tantalum disulfide (space group R-3m), ultrathin sheet, 3 layers thick; PBE+D3(BJ); work function φ: 5.1 eV [measured: TaS2 (P63/mmc): work function 5.6 eV]
zincblende hafnium carbide(110) slab, 8.8-Å-thick slab; PBE (remark: doubtful); work function φ: 3.0 eV [measured: HfC (Fm-3m): work function 4.63 eV]
SrAu2As2(100) slab (space group P4/nmm), 6.8-Å-thick slab; PBE; calculated bandgap: 0.0 eV
fcc palladium(111) slab, 9.1-Å-thick slab; PBE; work function φ: 5.3 eV [measured: work function 5.44 eV ((111) face)]